{"compound": "2H-stannic sulfide", "system": "+2.4% biaxial strain in the (0001) plane, other dimensions held", "experiment": "unstrained SnS2 (CdI2 type (C6), P-3m1): smallest direct gap 2.88 eV (direct transition, optical absorption)", "method": "TASK", "computed smallest direct gap [eV]": 2.308}
{"compound": "ordered Sn0.5Si0.5O2", "space_group": "P321", "system": "on the lattice of GeSiO4", "method": "PBE0", "computed smallest direct gap [eV]": 4.781}
{"compound": "GeSi2O6", "space_group": "C222", "system": "+3% uniaxial strain along [001]", "method": "vdW-DF-cx", "computed smallest direct gap [eV]": 4.634}
{"compound": "ordered In0.75Ga0.25P", "space_group": "Cm", "system": "on the lattice of In3GaAs4", "experiment": "In0.75Ga0.25P (P63mc): band gap 1.6 eV (nanostructure, 10 K, photoluminescence assigned to band-to-band emission)", "method": "HSE06", "computed smallest direct gap [eV]": 0.928}
{"compound": "ordered Sn0.25Ge0.75", "space_group": "P-6m2", "system": "+1% biaxial strain in the (0001) plane", "method": "B3PW91", "remark": "doubtful", "computed smallest direct gap [eV]": 0.468}
{"compound": "InGa2P3", "space_group": "I-4m2", "method": "RPBE", "computed smallest direct gap [eV]": 1.391}
{"compound": "Ge3Si5", "space_group": "P3m1", "system": "-0.5% biaxial strain in the (0001) plane", "method": "PBE", "computed smallest direct gap [eV]": 0.757}
{"compound": "ordered In0.5Al0.5P0.5Sb0.5", "space_group": "Pm", "method": "LDA", "remark": "doubtful: the gap is so narrow that the bands may be crossed or inverted", "computed smallest direct gap [eV]": 0.136}
{"compound": "Al2HgBa2O6", "space_group": "R-3m", "system": "on the lattice of Ba2HgGa2O6", "method": "HSE06@PBE", "computed smallest direct gap [eV]": 2.518}
{"compound": "PbSc2Te4", "system": "sheet", "method": "r2SCAN", "computed smallest direct gap [eV]": 1.500}
{"compound": "PbCdS2", "space_group": "P3m1", "system": "on the lattice of PbCdSe2", "method": "BLYP", "computed smallest direct gap [eV]": 1.475}
{"compound": "ordered Hf0.75Zr0.25O2", "space_group": "Pmm2", "system": "+1.6% biaxial strain in the (100) plane, other dimensions held", "method": "HSE06@PBE", "computed smallest direct gap [eV]": 6.424}
{"compound": "cubic HfO2", "space_group": "Fm-3m", "experiment": "HfO2 (phase not stated): smallest direct gap 5.9 eV", "method": "HSE03", "computed smallest direct gap [eV]": 5.106}
{"compound": "BiTaO4", "space_group": "Cmmm", "experiment": "BiTaO4 (P-1): band gap 3.06 eV (powder, UV-vis diffuse reflectance)", "method": "PBE", "computed smallest direct gap [eV]": 1.842}
{"compound": "3R-tungsten(IV) selenide", "experiment": "WSe2 (2H, P63/mmc): smallest direct gap 1.78 eV (single crystal, 117 K, A exciton series limit, n = 2 to 5, thickness above 200 nm, exciton absorption series)", "method": "MS2", "computed smallest direct gap [eV]": 1.647}
{"compound": "ZrHf2Ge3N8", "space_group": "P1", "system": "on the lattice of Hf2ZrSi3N8", "method": "HSE06@PBE", "computed smallest direct gap [eV]": 3.646}
{"compound": "cubic potassium chlorostannate", "space_group": "Fm-3m", "method": "HSE06@PBE", "computed smallest direct gap [eV]": 3.733}
{"compound": "ordered Hf0.5Zr0.5O2", "space_group": "Pmmn", "method": "PBE", "computed smallest direct gap [eV]": 4.162}
{"compound": "boron nitride", "space_group": "P-6m2", "experiment": "BN (hexagonal (h-BN), P63/mmc): smallest direct gap 6.45 eV (film, doped, 300 K, photocurrent excitation spectroscopy)", "method": "HSE06", "computed smallest direct gap [eV]": 5.826}
{"compound": "ordered Ga0.8Al0.2N", "space_group": "Cm", "experiment": "Ga0.8Al0.2N (alloy, wurtzite, P63mc): band gap 3.88 eV (film, 295 K, optical transmission)", "method": "r2SCAN", "computed smallest direct gap [eV]": 2.390}
{"compound": "tetragonal zirconium oxide sulfide", "space_group": "P4/nmm", "system": "+3% uniaxial strain along [110]", "method": "r2SCAN", "computed smallest direct gap [eV]": 1.273}
{"compound": "ScInCs2Br6", "space_group": "Fm-3m", "method": "HSE06", "computed smallest direct gap [eV]": 3.025}
{"compound": "CdZn2Mg3O6", "space_group": "Pm", "system": "-1.6% uniaxial strain along [010]", "method": "HSE06@PBE", "computed smallest direct gap [eV]": 2.760}
{"compound": "AlInO3", "space_group": "R32", "system": "+1% biaxial strain in the (0001) plane", "method": "GW (G0W0 from PBE)", "computed smallest direct gap [eV]": 4.396}